When cubic perovskite LaCuO3 (at 8 GPa) is calculated with vdW-DF3-opt2, the V/N is 10.9 Å^3/atom. As measured, LaCuO3 (P4/mmm) at ambient pressure has a volume of 11.59 Å³/atom (diffraction).
When Ba2Mg2Sb2O in I4/mmm, tetragonal is calculated with N12, the V/N is 26.5 Å^3/atom.
We ran rev-vdW-DF2 on Cu3Sn4GeO8 in Pm, monoclinic (at 3 GPa) and found that its V/N is 14.4 Å^3/atom.
When SbNO in I212121, orthorhombic (uniaxial strain ∥ [001]: -4.5%) is calculated with DFT-r2SCAN, the V/N is 19.7 Å^3/atom.